Calculated properties

| Crystal | Space group | System | experiment | Functional | Result |
|---|---|---|---|---|---|
| GeO | Pca21 | - | - | r²SCAN+rVV10 | theoretical band gap 2.2 eV |
| NbSn2 | I4/mmm | - | NbSn2 (Fddd): volume = 22.12 Å³/atom (diffraction) | PBEsol | volume 20 Å³/atom |
| Ta5V2C7 | R-3m | W substituting for Ta (site 3 of 3), 20% W | - | PBEsol | density of states within about 0.4 eV of the Fermi level 0.418 states/eV per atom |
| Mg2Th | Fd-3m | neutral B in an interstitial position, 24-atom cell, Mg-rich | - | PBEsol | defect formation energy 1.2 eV |